Experimentally, InN (P63mc) has a volume of 15.39 Å³/atom (diffraction).
Task: estimate the SCAN result for rock-salt indium(III) nitride [Fm-3m, No. 225].
Answer: cell volume per atom 12.5 Å^3/atom

As measured, BN (P63/mmc) has a bulk modulus of 27.4 GPa (hexagonal layered, AA' stacking, 300 K, high-pressure powder XRD in diamond anvil cell).
Task: estimate the GFN1-xTB (tight binding) result for h-boron nitride.
Answer: incompressibility 127 GPa

Task: estimate the PBEsol+D3(BJ) result for AlAs3Ga2 [P6_3mc, No. 186].
Answer: cell volume per atom 22.1 Å^3/atom

Task: estimate the PET-OMAD-S (machine-learned potential) result for ordered NbAs0.5P0.5 [Cm, No. 8] (+2% uniaxial deformation along [100]).
Answer: strain energy 3.055 meV/atom and uniaxial normal stress (compression negative) 3.026 GPa

Task: estimate the r²SCAN+D3(BJ) result for γ-silicon nitride [Fd-3m, No. 227] (+0.75% (001) biaxial strain) (remark: doubtful).
Answer: hole eff. mass (directional harmonic avg.) 0.756 m_0

Task: estimate the DFT (PBEsol) result for ordered Sn0.25Si0.75C [Amm2, No. 38].
Answer: incompressibility 194 GPa

Q: What does PBE0@PBE give for Cd2SeTe2Zn [P3m1, No. 156] (+0.8% (10-10) biaxial strain)?
A: The theoretical E_gap is 1.45 eV.

Task: estimate the DFT (PBE) result for SnCdSTe [R3m].
Answer: stiffness matrix element C11 64.60 GPa, stiffness matrix element C12 30.21 GPa, stiffness matrix element C13 11.08 GPa, stiffness matrix element C33 15.08 GPa and stiffness matrix element C44 0.57 GPa